Calculated properties

crystal; symmetry; case; theory; remark; result; experiment
Ti4Co7Ge6; Im-3m; -; PET-OMat-S (machine-learned potential); -; mean atomic volume 13.2 Å3/atom; -
HfV3O8; Pm; -; LAK; doubtful: it includes the strain energy of another functional's geometry; enthalpy of formation -2.92 eV per atom; -
ZrSiO4; Cmmm; on the lattice of ZrGeO4; PBEsol; -; hole effective mass (harmonic mean over directions) 1.754 m₀; -
trigonal BaCd2P2; No. 164; -0.5% biaxial strain in the (11-20) plane; PBE; -; "hole effective mass (harmonic mean over directions) 0.172 m₀; ΔE vs. the undeformed cell 0.472 meV per atom; mean biaxial stress (tension positive) -0.547 GPa"; -
CsRbSnF6; P-3m1; P-3m1 order with 0% unlike pairs; HSE06@PBE; -; computed band-gap energy 7.81 eV; -
monoclinic Sn4SiGeP8; No. 6; -; r2SCAN; -; mean atomic volume 25.8 Å3/atom; -
cubic AlAs; -; +1.6% biaxial strain in the (110) plane, other dimensions held; r2SCAN; -; "hole effective mass (harmonic mean over directions) 0.258 m₀; ΔE vs. the undeformed cell 6.498 meV per atom; mean biaxial stress (tension positive) 2.809 GPa"; -
GeSc2Te4; -; sheet, +1.6% uniaxial strain along a shortest lattice vector; PBEsol; doubtful; electron effective mass 1.32 m₀; -
hexagonal Sc2GaAlO6; No. 187; at 4 GPa; LDA; -; hole effective mass (harmonic mean over directions) 1.090 m₀; -
trigonal NaAg2Br2I; No. 156; -; PBEsol; -; "hole effective mass (harmonic mean over directions) 0.768 m₀; GH 10.24 GPa; E_Hill 27.96 GPa; C11 48.90 GPa; C12 29.38 GPa"; -
trigonal NbMoS2Se2; No. 156; -; PBE+D3(BJ); -; "density ρ 5.952 g/cm3; average nearest-neighbor distance ⟨dNN⟩ 2.475 angstrom; length of lattice vector a 3.287 angstrom; length of lattice vector c 12.25 angstrom; mean distance between the niobium site and the 6 closest atoms 2.515 angstrom"; -
O1-NiO2; P-3m1; +1.5% biaxial strain in the (0001) plane; r2SCAN+rVV10; -; "ΔE vs. the undeformed cell 6.207 meV per atom; mean biaxial stress (tension positive) 6.791 GPa"; -
cubic Cu3Ni; No. 221; -; PBEsol; -; "Poisson's ratio (Voigt–Reuss–Hill average) 0.351; longitudinal wave velocity of the polycrystalline aggregate 5.282 km/s; transverse elastic wave velocity in the polycrystal 2.529 km/s; θD from the mean sound velocity 380.1 K"; -
LiTaF3; P63/mmc; -0.8% uniaxial strain along [1-100]; PBE; -; mean atomic volume 18.1 Å3/atom; -
beta-K2CO3; C2/c; +0.5% uniaxial strain along [010]; r2SCAN; -; "ΔE vs. the undeformed cell 0.052 meV per atom; longitudinal stress in uniaxial tension (+) or compression (−) 0.310 GPa"; -
orthorhombic Pb2ZrGeO6; No. 25; -; PBE+D3(BJ); -; mean atomic volume 13.8 Å3/atom; -
Sb2AsPS8; -; sheet; PBEsol; -; E_vac − E_VBM 5.59 eV; -
WMoS4; P-6m2; +1% uniaxial strain along [11-20]; GW (G0W0@PBE); -; computed band-gap energy 1.26 eV; unstrained WMoS4 (alloy, P63/mmc): band gap = 1.4 eV (photoluminescence at ambient conditions)
YScInN3; C2/m; -; GLLB-SC; -; hole effective mass (harmonic mean over directions) 0.693 m₀; -
orthorhombic NbWMoSi6; No. 42; -; rev-vdW-DF2; -; density of states within about 0.2 eV of the Fermi energy 0.284 states/eV per atom; -
Ag2CuIn; Pmn21; -; PBE+D3; -; mean atomic volume 17.1 Å3/atom; -
tetragonal Ba2La2MnO6; No. 139; -; PBEsol; doubtful; spin polarisation near the Fermi level -34.22 %; -
AuO2F6; P-1; at 4 GPa; r2SCAN+D3(BJ); doubtful: the average over energy may be far from the value at the Fermi level itself, and can even change the other way; density of states within about 0.2 eV of the Fermi energy 0.695 states/eV per atom; -
rhombohedral OsAgS3; No. 161; -; r2SCAN; -; computed band-gap energy 0.00 eV; -
cubic Na2KScF6; No. 225; -; PET-MAD-S 1.6 (machine-learned potential); -; enthalpy of formation -3.34 eV per atom; -
W3S4Se2; -; sheet; PBE; -; computed band-gap energy 1.73 eV; -
tetragonal NiAl2; No. 139; +1% biaxial strain in the (001) plane; PBEsol; -; "density of states within about 0.2 eV of the Fermi energy 0.254 states/eV per atom; average vF 8.241 10⁵ m/s; ΔE vs. the undeformed cell 1.155 meV per atom; mean biaxial stress (tension positive) 1.609 GPa"; -
L10 PtPd; P4/mmm; -; LDA; -; "density of states within about 0.2 eV of the Fermi energy 1.913 states/eV per atom; average vF 3.247 10⁵ m/s"; -
Cd3ZnSeTe3; R3m; -; LAK; -; computed lowest direct bandgap 1.025 eV; -
rhombohedral ZrTiO4; No. 166; -; rigid-ion Morse (force field); -; bulk elastic modulus 261 GPa; ZrTiO4 (columbite-type (alpha-PbO2), disordered cations, Pbcn): bulk modulus = 144 GPa (ceramic, 300 K, high-pressure x-ray diffraction)
cubic OsPb; No. 198; -; PET-MAD-S 1.6 (machine-learned potential); -; "longitudinal wave velocity of the polycrystalline aggregate 3.255 km/s; transverse elastic wave velocity in the polycrystal 1.508 km/s; θD from the mean sound velocity 189.7 K"; -
trigonal SnSi3C4; No. 156; +3% biaxial strain in the (0001) plane; GFN1-xTB (tight binding); -; mean atomic volume 12.3 Å3/atom; -